Simulation summary

As2BaPa (R-3m) | r²SCAN+rVV10 | local magnetic moment on Pa 0.75 Bohr magnetons | local magnetic moment on As -0.03 Bohr magnetons
CuLaSeTe (P2_1/c) | r²SCAN+rVV10 | ΔE_hull 0.0 meV/atom | cohesive energy 4.81 eV per atom | density ρ 6.86 g/cm^3 | SOC-corrected formation energy -1.414 eV per atom
La2GaAl7 (P-4m2) | r2SCAN | unscreened Drude plasma energy 4.56 eV | lowest plasmon energy ħω_pl 13.43 eV | Q_LSP (−ε′/ε″) at 633 nm 0.15 | αs (opaque sample) 35 % | visible light transmittance of a 10 nm film 17 % | hyperbolic bandwidth 0.00 eV
AgSSeSn (P4mm) | r²SCAN+rVV10 | Re εr at 633 nm wavelength 3.1 | Im(ε) at 633 nm 2.4
FeNi4Zn3 (P4/mmm) | r2SCAN | shear modulus 61.1 GPa | Young modulus 163 GPa | transverse contraction ratio 0.34 | density ρ 8.75 g/cm^3 | B 163 GPa | universal anisotropic index 3.8
Ag2AlCuY4 (R-3m) | r2SCAN | V/N 23.1 Å^3/atom
KCdZnBr5 (C2/c) | r²SCAN+rVV10 | DOS effective mass md* of the conduction band 0.38 m_0 | CB effective density of states at room temperature 5.8e+18 cm^-3 | energy offset of the second conduction band from the first 1.50 eV | hole mass 3.2 m_0 | mdh* 6.0 m_0 | effective valence band density of states (300 K) 3.7e+20 cm^-3
Co2FeGe (P4/mmm) | r2SCAN | magnetic moment per atom 1.47 μB per atom; vs expt.: Co2FeGe (full-Heusler, Fm-3m): saturation moment per atom = 1.425 μB
NiCo8S8 (Fm-3m) | r2SCAN | CIE L* 83 | CIE a* -6 | b* (CIELAB color) 0.00 | metric chroma C*ab 6
BaSrCu4Si2 (P-6m2) | r2SCAN | Ba 5d PDOS at EF (states/eV/Ba atom) 1.02 | Sr 4d PDOS at EF (states/eV/Sr atom) 0.55 | Cu 3d PDOS at EF (states/eV/Cu atom) 0.081 | Si 3p PDOS at EF (states/eV/Si atom) 0.33
Ba6AsP3 (R3) | r²SCAN+rVV10 | bulk modulus K 29 GPa
H4MgNa2 (I4_1/acd) | r2SCAN | ab-plane hole mass 1.5 m_0 | effective hole mass along the crystallographic c axis 0.74 m_0
BaF8I2 (I-4) | r2SCAN | ΔE_hull 44 meV/atom | cohesive energy 3.25 eV per atom | density ρ 4.26 g/cm^3 | SOC-corrected formation energy -2.200 eV per atom
CrF3H3N (Aem2) | HSE06 | calculated bandgap energy 5.15 eV
FeIn2O6Sn (P1) | HSE06 | calculated smallest direct band-gap energy Eg,dir 0.75 eV | calculated energy gap including spin-orbit interaction 0.72 eV
Cs2NaCmBr6 (Fm-3m) | r²SCAN+rVV10 | highest ν_NQR(Br) 24.8 MHz
CoScSn2 (Cmcm) | r2SCAN | magnetization 0.061 T | degree of spin polarisation at the Fermi energy 30 %
As4Ni3PdTi2Zr (Pm) | r2SCAN | density of states at the Fermi level 0.21 per eV per atom
Cs3Na3MgBr8 (R-3m) | r²SCAN + spin-orbit coupling | spin splitting of the valence band 0.00 meV | k-linear spin-splitting coefficient of the valence band 0.00 eV Å | conduction band spin-splitting energy 0.00 meV | SOC-induced spin-splitting parameter α (conduction band) 0.00 eV Å
BrHgI (Cmc2_1) | r²SCAN + spin-orbit coupling | spin splitting of the valence band 46 meV | conduction band spin-splitting energy 16 meV | SOC-induced spin-splitting parameter α (conduction band) 0.33 eV Å
Mn4NbPt15 (P4/mmm) | r2SCAN | Mn-site μ_spin magnitude (incl. SOC) 4.09 Bohr magnetons | net spin magnetic moment including spin–orbit interaction 18.61 μB per formula unit
O7STe2 (Pmn2_1) | r²SCAN+rVV10 | mdh* 2.7 m_0 | effective valence band density of states (300 K) 1.1e+20 cm^-3 | energy separation ΔE to the next valence band 0.14 eV
Ca3SnTe4 (P4/mmm) | r²SCAN+rVV10 | pressure coefficient of the band gap dE_g/dP -43.1 meV/GPa | calculated slope of Eg versus the natural logarithm of volume 1.85 eV | calculated hydrostatic deformation potential of the lowest direct gap (dE/d ln V) 1.85 eV | B 42.8 GPa
tetragonal Cl6K2Re (P4/mnc) | HSE06 | calculated bandgap energy 2.75 eV